Simulation summary

| Compound | Space group | System | Theory | Result | measured |
|---|---|---|---|---|---|
| Ti3MoSe8 | No. 187 | - | rVV10 | ρ 5.384 g/cm3; average nearest-neighbour interatomic distance 2.592 Å; a-axis length 3.485 Å; c lattice constant 25.55 Å; average Ti-site bond length (6 nearest neighbors) 2.591 Å | - |
| Ca2Si | No. 194 | - | PBEsol | ρ 2.380 g/cm3; average nearest-neighbour interatomic distance 3.068 Å; a-axis length 5.044 Å; c lattice constant 6.856 Å; average Si-site bond length (3 nearest neighbors) 2.912 Å | Ca2Si (PbCl2 type, Pnma): density = 2.17 g/cm³ |
| Ga3PSb2 | No. 156 | - | PBE | ρ 4.975 g/cm3; average nearest-neighbour interatomic distance 2.535 Å; a-axis length 4.237 Å; c lattice constant 10.38 Å; average P-site bond length (4 nearest neighbors) 2.502 Å | - |
| InB3Sb4 | No. 6 | - | PBE | ρ 5.940 g/cm3; average nearest-neighbour interatomic distance 2.364 Å; a-axis length 6.550 Å; lattice constant b 3.834 Å; c lattice constant 7.062 Å; conventional unit cell angle β 90.04 ° | - |
| fcc In | - | - | PBE | ρ 6.943 g/cm3; average nearest-neighbour interatomic distance 3.386 Å; a-axis length 4.789 Å; shortest interatomic distance involving In 3.386 Å | In (face-centred tetragonal, I4/mmm): density = 7.31 g/cm³ (293 K) |
| cubic ZrN | - | - | PBE | ρ 7.207 g/cm3; average nearest-neighbour interatomic distance 2.297 Å; a-axis length 4.594 Å; average Zr-site bond length (6 nearest neighbors) 2.297 Å | density = 7.1 g/cm³, a = 4.578 Å (fcc) |
| ordered In0.25Al0.75N | No. 31 | - | PBEsol | ρ 4.518 g/cm3; average nearest-neighbour interatomic distance 1.914 Å; a-axis length 3.195 Å; lattice constant b 11.17 Å; c lattice constant 5.187 Å; average Al-site bond length (4 nearest neighbors) 1.909 Å | - |
| WP | No. 216 | at 10 GPa | PBE | ρ 9.520 g/cm3; average nearest-neighbour interatomic distance 2.300 Å; shortest interatomic distance involving W 2.300 Å | WP (MnP type, Pnma) at ambient pressure: density = 12.06 g/cm³ (direct density measurement) |
| Nb8Ni2GaSi | No. 89 | - | PBEsol | ρ 8.410 g/cm3; average nearest-neighbour interatomic distance 2.547 Å; a-axis length 6.191 Å; c lattice constant 4.937 Å; average Ga-site bond length (10 nearest neighbors) 2.653 Å | - |
| Y2Zr2O7 | No. 227 | -2.4% biaxial strain in the (001) plane | r2SCAN | ρ 5.609 g/cm3; average nearest-neighbour interatomic distance 2.115 Å; shortest center-to-vertex distance in the O coordination polyhedron 2.063 Å; maximum distance from O to its first-shell neighbors 2.248 Å; perpendicular strain ε⊥ along the (001) normal 1.630 % | - |
| orthorhombic CaH2 | - | - | PBEsol | ρ 2.040 g/cm3; average nearest-neighbour interatomic distance 2.269 Å; a-axis length 5.808 Å; lattice constant b 3.532 Å; c lattice constant 6.683 Å; average Ca-site bond length (9 nearest neighbors) 2.373 Å | density = 1.9 g/cm³ (distorted PbCl2 type), a = 5.995, b = 3.598, c = 6.806 Å (293 K, diffraction, on the paper's own axes) |
| MoRu | No. 123 | - | PBE | ρ 11.05 g/cm3; average nearest-neighbour interatomic distance 2.747 Å; a-axis length 2.774 Å; c lattice constant 3.847 Å; average Mo-site bond length (14 nearest neighbors) 2.912 Å | - |
| cubic perovskite SrHfO3 | - | - | r2SCAN | ρ 7.537 g/cm3; average nearest-neighbour interatomic distance 2.223 Å; a-axis length 4.106 Å; shortest interatomic distance involving Hf 2.053 Å | a = 4.08 Å (E2_1 (perovskite type), listed as cubic, diffraction); SrHfO3 (perovskite): density = 7.74 g/cm³ (from unit-cell volume) |
| LaAlO3 | No. 156 | - | r2SCAN | ρ 5.617 g/cm3; average nearest-neighbour interatomic distance 2.120 Å; a-axis length 3.572 Å; c lattice constant 17.17 Å; average Al-site bond length (4 nearest neighbors) 2.030 Å | LaAlO3 (rhombohedral perovskite, R-3c): density = 6.51 g/cm³ |
| HfGeO4 | No. 7 | - | PBEsol | ρ 8.426 g/cm3; average nearest-neighbour interatomic distance 1.868 Å; a-axis length 4.835 Å; lattice constant b 4.899 Å; c lattice constant 5.276 Å; conventional unit cell angle β 96.32 ° | - |
| SnGeInSb3Te8 | No. 6 | - | r2SCAN | ρ 6.311 g/cm3; average nearest-neighbour interatomic distance 2.937 Å; a-axis length 7.347 Å; lattice constant b 4.233 Å; c lattice constant 14.53 Å; conventional unit cell angle β 99.74 ° | - |
| perovskite TiFeO3 | Pnma | - | PBEsol | ρ 5.135 g/cm3; average nearest-neighbour interatomic distance 1.968 Å; a-axis length 5.199 Å; lattice constant b 7.406 Å; c lattice constant 5.096 Å; shortest interatomic distance involving Fe 1.999 Å | TiFeO3 (ilmenite, R-3): density = 4.7 g/cm³ |
| PtAl4 | Ccce | - | PBEsol | ρ 5.744 g/cm3; average nearest-neighbour interatomic distance 2.536 Å; a-axis length 5.498 Å; lattice constant b 11.59 Å; c lattice constant 5.499 Å; average Al-site bond length (2 nearest neighbors) 2.554 Å | - |
| VNbO4 | No. 115 | - | PBEsol | ρ 5.865 g/cm3; average nearest-neighbour interatomic distance 1.963 Å; a-axis length 3.419 Å; c lattice constant 5.034 Å; average V-site bond length (4 nearest neighbors) 1.971 Å | - |
| ReZn | No. 221 | - | PBEsol | ρ 15.43 g/cm3; average nearest-neighbour interatomic distance 2.601 Å; a-axis length 3.003 Å; average Re-site bond length (8 nearest neighbors) 2.601 Å | - |
| ZnAl2CGe | No. 156 | at 8 GPa | PBE | ρ 4.532 g/cm3; shortest center-to-vertex distance in the Ge coordination polyhedron 2.622 Å | - |
| Pt3In3Sn2 | No. 25 | - | PBE | ρ 10.41 g/cm3; average nearest-neighbour interatomic distance 2.791 Å; a-axis length 2.973 Å; lattice constant b 8.699 Å; c lattice constant 7.201 Å; first-shell ⟨d⟩ at the In site 2.833 Å | - |
| VNb2GeSi5 | No. 107 | - | PBE | ρ 5.718 g/cm3; average nearest-neighbour interatomic distance 2.643 Å; a-axis length 3.261 Å; c lattice constant 24.56 Å; average Nb-site bond length (10 nearest neighbors) 2.710 Å | - |
| SbGaPAs | Pmm2 | - | PBEsol | ρ 4.785 g/cm3; average nearest-neighbour interatomic distance 2.469 Å; a-axis length 3.916 Å; lattice constant b 4.084 Å; c lattice constant 6.452 Å; average Sb-site bond length (4 nearest neighbors) 2.736 Å | - |
| Nb3TiSe8 | C2/m | - | PBE | ρ 5.908 g/cm3; average nearest-neighbour interatomic distance 2.553 Å; a-axis length 11.72 Å; lattice constant b 6.977 Å; c lattice constant 6.586 Å; conventional unit cell angle β 90.42 ° | - |
| zinc-blende Si0.5Ge0.5 | - | -1.5% biaxial strain in the (001) plane | PBEsol | ρ 4.013 g/cm3; average nearest-neighbour interatomic distance 2.384 Å; shortest center-to-vertex distance in the Si coordination polyhedron 2.384 Å; maximum distance from Si to its first-shell neighbors 2.384 Å; perpendicular strain ε⊥ along the (001) normal 1.128 % | - |
| theta-Ga2Cu | - | - | PBEsol | ρ 6.983 g/cm3; average nearest-neighbour interatomic distance 2.503 Å; a-axis length 4.108 Å; c lattice constant 2.861 Å; average Ga-site bond length (4 nearest neighbors) 2.503 Å | a = 2.83, c = 5.84 Å (tetragonal, cell with 3 atoms) |
| GeZnO2 | P3m1 | - | PBEsol | ρ 4.946 g/cm3; average nearest-neighbour interatomic distance 1.985 Å; a-axis length 3.222 Å | - |
| Cr2AlB2 MAB phase | - | - | PBE | ρ 5.354 g/cm3; average nearest-neighbour interatomic distance 2.024 Å; a-axis length 2.922 Å; lattice constant b 11.05 Å; c lattice constant 2.931 Å; average Cr-site bond length (6 nearest neighbors) 2.171 Å | a = 2.939, b = 11.06, c = 2.971 Å (powder X-ray diffraction, on the paper's own axes) |
| h-ScN | - | - | PBEsol | ρ 3.709 g/cm3; average nearest-neighbour interatomic distance 2.134 Å; a-axis length 3.697 Å; c lattice constant 4.460 Å; average Sc-site bond length (4 nearest neighbors) 2.158 Å | ScN (phase not stated): density = 4.21 g/cm³ (theoretical density, cubic) |
| ordered In0.25Ga0.5Al0.25As | No. 8 | - | LDA | ρ 5.136 g/cm3; average nearest-neighbour interatomic distance 2.454 Å; a-axis length 15.03 Å; lattice constant b 4.034 Å; c lattice constant 6.999 Å; conventional unit cell angle β 117.7 ° | - |
| PtNi3 | No. 65 | - | PBE | ρ 12.54 g/cm3; average nearest-neighbour interatomic distance 2.579 Å; a-axis length 5.162 Å; lattice constant b 7.197 Å; c lattice constant 2.646 Å; average Pt-site bond length (12 nearest neighbors) 2.591 Å | - |